Crystal & Space group & Case & Theory & Result & observed \\
\hline
3C-Ag & - & no spin & DFT (r2SCAN) & volume 17.3 Å³ per atom & Ag (Fm-3m): volume = 17.05 Å³/atom (293 K, diffraction) \\
Hf9Mo4B & P63/mmc & (11-20) surface & DFT (r2SCAN) & surface energy 2.35 J/m² & - \\